Relaxed structures from a DFT study of In on Zr's site in ZrO2 (P21/c)

They can include metastable forms, forms that only their symmetry keeps from distorting, and reference structures, such as a clean host or a free molecule. Many lattices were held, and may come from another functional.

A supercell with the defect (1 In, 48 O and 23 Zr atoms, charge -1), relaxed in HSE06:
72
Lattice="6.0068 -5.2037 -5.2576 6.0068 5.2037 -5.2576 9.4308 0 5.2269" pbc="T T T"
In 12.937 0.17 -8.977
O 11.312 1.343 -7.988
O 11.782 -1.386 -7.76
O 8.519 0.88 -7.083
O 13.705 0.893 -7.02
Zr 10.258 -0.213 -6.802
Zr 15.399 -0.221 -6.797
Zr 7.344 -2.833 -6.355
Zr 7.333 2.394 -6.355
O 9.062 -1.712 -6.077
O 14.206 -1.73 -6.069
O 9.061 3.478 -6.069
O 10.926 1.25 -5.382
O 16.069 1.27 -5.386
O 16.532 -1.265 -5.157
O 6.217 3.929 -5.175
O 6.24 -1.251 -5.145
O 11.389 -1.27 -5.147
O 8.093 -3.439 -4.487
O 8.094 1.72 -4.463
O 13.232 1.737 -4.444
Zr 9.79 -2.395 -4.178
Zr 14.965 -2.388 -4.18
Zr 9.825 2.821 -4.166
Zr 14.959 2.825 -4.177
Zr 6.908 0.219 -3.738
Zr 12.052 0.212 -3.747
Zr 17.2 0.224 -3.75
O 13.774 -0.884 -3.455
O 18.908 -0.884 -3.47
O 8.636 -0.867 -3.442
O 8.709 4.295 -3.417
O 10.49 -3.864 -2.76
O 5.339 1.317 -2.76
O 10.489 1.336 -2.761
O 15.624 1.342 -2.769
O 5.826 -1.344 -2.521
O 10.954 -1.334 -2.522
O 16.093 -1.338 -2.539
O 10.999 3.863 -2.517
O 12.807 -4.318 -1.849
O 2.532 0.875 -1.838
O 7.668 0.885 -1.838
O 12.813 0.878 -1.846
Zr 14.532 -0.223 -1.551
Zr 4.247 -0.231 -1.541
Zr 9.387 -0.217 -1.546
Zr 6.486 -2.839 -1.119
Zr 11.626 -2.817 -1.119
Zr 6.473 2.381 -1.109
Zr 11.633 2.383 -1.124
O 8.2 -1.709 -0.812
O 13.333 -1.707 -0.829
O 13.338 3.49 -0.832
O 15.148 -3.888 -0.22
O 15.198 1.265 -0.151
O 4.913 1.258 -0.132
O 10.061 1.265 -0.145
O 5.381 -1.265 0.103
O 10.527 -1.262 0.094
O 12.381 -3.483 0.777
O 7.238 1.715 0.794
O 12.39 1.714 0.772
Zr 14.13 -2.413 1.067
Zr 14.106 2.83 1.066
Zr 6.043 0.215 1.515
Zr 11.21 0.211 1.496
O 7.773 -0.871 1.802
O 12.924 -0.898 1.793
O 9.642 1.329 2.462
O 10.1 -1.338 2.709
Zr 8.531 -0.205 3.704
